Simulation summary

When Cr3IrN in Pm-3m is calculated with r²SCAN, the bulk modulus B_0 is 194 GPa.
We ran r2SCAN+U on CaV3O8 in C2/m and found that its calculated bandgap energy is 0.95 eV.
We ran r2SCAN+rVV10 on an intermetallic SrIn₂(202̄3) slab in #194 and found that its specific surface energy is 0.91 J/m2.
When Sr₅Ga₆O₁₄ (strontium gallium oxide) in #14 is calculated with r²SCAN, the bulk modulus B_0 is 97 GPa.
We ran r2SCAN+rVV10 on Ag₂GaAlTe₄ (silver gallium aluminum telluride) in #82 and found that its volume per atom is 30.2 Å^3/atom.
When a niobium indium carbide MAX phase(101̄1) slab is calculated with r²SCAN, the specific surface energy is 1.98 J/m2.
When the (110) surface of Ba4ZnO in Cmcm is calculated with r²SCAN, the specific surface energy is 0.34 J/m2.
When an intermetallic LaMg₂Ga₄(015) slab in #71 is calculated with r²SCAN, the specific surface energy is 0.86 J/m2.
We ran r²SCAN on BiZrRuO₆ (bismuth zirconium ruthenium oxide) in #149 and found that its volume per atom is 13.5 Å^3/atom.
When Mg₂ZnS₃ (magnesium zinc sulfide) in #36 is calculated with Meep, on r2SCAN with the gap of HSE06, the efficiency η of a metalens zone (λ = 365 nm) is 74.4 %.
When LiRu₆P₄ (lithium ruthenium phosphide) in #187 is calculated with G0W0@r2SCAN, the G0W0 electron lifetime at 2 eV is 5.4 fs, the inelastic mean free path (IMFP) of 2 eV electrons from G₀W₀ is 1.4 nm, the inelastic mean free path (IMFP) of 5 eV electrons from G₀W₀ is 0.7 nm, the τ_h at 2 eV (G₀W₀) is 2.9 fs and the inelastic mean free path (IMFP) of 2 eV holes from G₀W₀ is 0.6 nm.
Experiment gives ZnTe (F-43m) a refractive index of 3.06 (cubic, point group -43m, single crystal, at 589 nm). We ran HSE06, on the structure from LAK, of the electrons alone, at long wavelengths on ZnTe in F-43m and found that its n (HSE06) is 2.720 and its birefringence Δn calculated with HSE06 is 0.000.
When PdSnS in P213 is calculated with r²SCAN, the density ρ is 7.25 g/cc, the E_hull (compound itself excluded from the hull) is -31 meV per atom and the atomization energy per atom is 3.95 eV atom⁻¹.
We ran r²SCAN on an intermetallic ErNiAl₄(021) slab in #63 (spin-restricted) and found that its E_vac − E_F is 3.74 eV.
When a (311)-oriented surface of K₂AgP (potassium silver phosphide) in #63 is calculated with r²SCAN (remark: perhaps lowered by a distortion), the specific surface energy is 0.54 J/m2.
Experiment gives CuTaO3 (R-3c) a band gap of 2.23 eV (powder, diffuse reflectance). When CuTaO₃ (copper tantalum oxide) in #12 is calculated with HSE, the calculated minimum direct band gap is 2.92 eV.
When K3As in P63/mmc is calculated with strained cells' stresses (r2SCAN+rVV10), the longitudinal modulus used as AMSET input is 26 GPa.
We ran r²SCAN on a (101)-oriented surface of Na₂Mg₃Mo₄O₁₆ (sodium magnesium molybdenum oxide) in #1 and found that its specific surface energy is 0.41 J/m2.
When a (010)-oriented surface of AgCd₂InS₄ (silver cadmium indium sulfide) in #8 is calculated with r²SCAN, the specific surface energy is 0.41 J/m2.
When MgNiF6 in R-3 is calculated with r2SCAN+U+rVV10, the density ρ is 3.84 g/cc and the E_hull (compound itself excluded from the hull) is -45 meV per atom.
We ran r2SCAN+D4 on Sc2GeCl2 in R-3m and found that its G-modulus is 17 GPa and its modulus of elasticity is 42 GPa.
In experiments on PbSe (Fm-3m), the cohesive energy is 523 kJ/mol (heats of formation). In experiments on PbSe (NaCl type, Fm-3m), the density is 8.274 g/cm³ (300 K). We ran r2SCAN+rVV10 on lead monoselenide (PbSe) in #221 and found that its density ρ is 9.09 g/cc, its E_hull (compound itself excluded from the hull) is 238 meV per atom, its atomization energy per atom is 3.33 eV atom⁻¹ and its density of states at the Fermi level is 0.31 per eV per atom.
We ran HSEsol on Mg₅Te₄Se in #119 and found that its volume per atom is 31.5 Å^3/atom.
We ran G0W0@r2SCAN, with spin-orbit coupling where it matters, at 300 K on Sr₂Ti₃O₈ (strontium titanium oxide) in #12 and found that its conduction-band density of states mass from G₀W₀ is 5.92 m0.